First-principles data

CaMgPd2Si2 [P-3m1] was studied in r2SCAN, where its crystallographic density D<sub>x</sub> equals 5.079 g/cc, its ⟨d<sub>NN</sub>⟩ equals 2.629 Å, its unit-cell edge length a equals 4.243 Å, its lattice constant c equals 6.991 Å and its mean distance d<sub>avg</sub> of the 10 nearest atoms from the Si site equals 2.818 Å.
ScAgS<sub>2</sub> [P-3m1, No. 164] was studied in r2SCAN, where its E<sub>form</sub> equals -1.43 eV/atom.
AlInN<sub>2</sub> [P-4m2, No. 115] (+1% uniaxial strain along [100]) was studied in r2SCAN (remark: without LO-TO splitting), where its highest phonon wavenumber at q = 0 (without LO–TO splitting) equals 641 cm-1.
Within BLYP, MgCdZn2S4 [I-42m] is found to have a V/N of 23.2 Å³/atom.
CrB-type niobium monoboride (-0.8% biaxial strain in the (001) plane) was studied in HSE06, where its minimum optical phonon frequency ω<sub>min</sub> at the Γ point (imaginary modes negative) equals 226.1 cm-1.
Within r2SCAN, Hf2TaVS4Se4 [C2/m] is found to have a near-Fermi-level density of states (DOS, window half-width ≈ 0.4 eV) of 0.237 states/eV per atom, a spin polarization near E<sub>F</sub> of 71.74 % and a maximum site-projected spin moment of 1.795 Bohr magnetons.
Within PET-OMat-S+D3(BJ) (machine-learned potential), HfZrN<sub>2</sub>O [I4mm, No. 107] (at 12 GPa) is found to have a V/N of 16.3 Å³/atom.
Within r2SCAN, InBiSe<sub>4</sub> [P2/c, No. 13] is found to have a near-Fermi-level density of states (DOS, window half-width ≈ 0.4 eV) of 0.095 states/eV per atom.
GdSc4 [I4/mmm] was studied in MACE-MPA-0 (machine-learned potential) (remark: not the ground state), where its second-order elastic constant C<sub>44</sub> equals 37.01 GPa, its Poisson's ratio (Hill) equals 0.282, its polycrystalline longitudinal elastic wave velocity v<sub>l</sub> equals 4.251 km s⁻¹, its v<sub>t</sub> (polycrystal) equals 2.343 km s⁻¹ and its Debye temperature from elastic wave velocities equals 261.6 K.
Within SevenNet-0 (machine-learned potential), KTiF<sub>2</sub>BrCl [I4/mmm, No. 139] is found to have an E<sub>form</sub> of -2.47 eV/atom.
Within MACE-MPA-0 (machine-learned potential), LaSc2NC2 [P-3m1] (on the lattice of LaSc2NO2) is found to have a minimum optical phonon frequency ω<sub>min</sub> at the Γ point (imaginary modes negative) of 103.4 cm-1.
Within HSE06, CaAuLi [Cm] is found to have a near-Fermi-level density of states (DOS, window half-width ≈ 0.4 eV) of 0.400 states/eV per atom.
Within HSE06, D03 Fe<sub>3</sub>Ga [Fm-3m, No. 225] (at 4 GPa) is found to have a V/N of 12.5 Å³/atom. Experimentally, Fe3Ga (Pm-3m) at ambient pressure has a volume of 12.45 Å³/atom (diffraction).
PtCu2Al [F-43m] was studied in vdW-DF-C09, where its near-Fermi-level density of states (DOS, window half-width ≈ 0.2 eV) equals 0.311 states/eV per atom and its Fermi velocity averaged over the Fermi surface equals 10.35 10⁵ m/s.
Within HSE06, half-Heusler TaPtGa (-1% uniaxial strain along [110]) is found to have a calculated minimum direct band gap of 1.511 eV.
Ti<sub>2</sub>VAu [P4/mmm, No. 123] was studied in r2SCAN, where its bulk resistivity at room temperature equals 28.6 micro-ohm cm.